Computed values

SrPtIn in Pnma, #62 by r²SCAN → volume per atom 24.5 Å³ per atom
Sc4V23FeGe24 in C2, #5 by r²SCAN → volume per atom 15.0 Å³ per atom
Bi15ScV16O64 in I-4m2, #119 by r²SCAN → volume per atom 14.2 Å³ per atom
YMoO3 in Pnma, #62 by r2SCAN+U → volume per atom 12.4 Å³ per atom
La3YO6 in Ia-3, #206 by r2SCAN+rVV10 → volume per atom 17.4 Å³ per atom
Sr3Ga2O6 in R-3c, #167 by r²SCAN → volume per atom 13.1 Å³ per atom
Bi15SbO24 in P1, #1 by r2SCANh → volume per atom 18.1 Å³ per atom
red lead (Pb3O4) by HSE06 → volume per atom 18.9 Å³ per atom; vs lab value: volume = 18.20 Å³/atom (293 K, diffraction)
ordered K0.625Na0.375Ta0.375Nb0.625O3 in P1, #1 by r²SCAN → volume per atom 12.7 Å³ per atom
MgTi3Ni4 in R-3m, #166 by r²SCAN → volume per atom 13.5 Å³ per atom
Co8InO4(PO4)3F4 in P1 by r2SCAN+U → volume per atom 11.5 Å³ per atom
AgCd3(H2PO3)8·4H2O in P1, #1 by r2SCAN+rVV10 → volume per atom 10.1 Å³ per atom
ScHf5N5 in C2/m, #12 by r²SCAN → volume per atom 12.5 Å³ per atom
Ti6Sn5 in P63/mmc by r²SCAN → volume per atom 19.3 Å³ per atom; vs lab value: volume = 19.16 Å³/atom (diffraction)
BiPd2SbS2 in P21 by r2SCAN+rVV10 → volume per atom 20.5 Å³ per atom
orthorhombic iron tetraboride by r2SCAN+rVV10 → volume per atom 7.1 Å³ per atom; vs lab value: volume = 7.28 Å³/atom (diffraction)
Ta3TeI7 in P63mc by HSE06+D3 → volume per atom 29.8 Å³ per atom
TiTaN in P3m1, #156 by r²SCAN → volume per atom 12.8 Å³ per atom
LaMnO(AsO4) in P-1, #2 by r²SCAN → volume per atom 15.1 Å³ per atom
Co3Ni7 in C2/m, #12 by r²SCAN → volume per atom 10.6 Å³ per atom
Ca32Ti7NbN32 in P1, #1 by r2SCANh → volume per atom 15.7 Å³ per atom
tetragonal zircon bismuth orthovanadate by HSE06 → volume per atom 14.3 Å³ per atom; vs lab value: volume = 14.63 Å³/atom (diffraction)
ordered Hg0.2Cd0.8S in R3m, #160 by HSE06+D3 → volume per atom 24.6 Å³ per atom
Hf4C3P in R-3m by r²SCAN → volume per atom 13.8 Å³ per atom
RbSnIO6 in P6322, #182 by HSE06 → volume per atom 17.2 Å³ per atom
LaAuI in P-3m1, #164 by r2SCAN+rVV10 → volume per atom 34.4 Å³ per atom
ZrPdGe in Pnma, #62 by r²SCAN → volume per atom 17.1 Å³ per atom
Ni5SiS2 in I4/mmm, #139 by r²SCAN → volume per atom 13.5 Å³ per atom
magnesium thioaluminate (MgAl2S4) in R-3m, #166 by r2SCAN+rVV10 → volume per atom 20.5 Å³ per atom; vs lab value: MgAl2S4 (Pnma): volume = 19.10 Å³/atom (diffraction)
SrNi5As3 in Cmcm, #63 by r²SCAN → volume per atom 14.9 Å³ per atom
Sc2RuIn in P4/mmm, #123 by PBEsol → volume per atom 18.8 Å³ per atom; vs lab value: volume = 19.23 Å³/atom (293 K, diffraction)
TiNb3N6 in P21/m, #11 by r²SCAN → volume per atom 10.6 Å³ per atom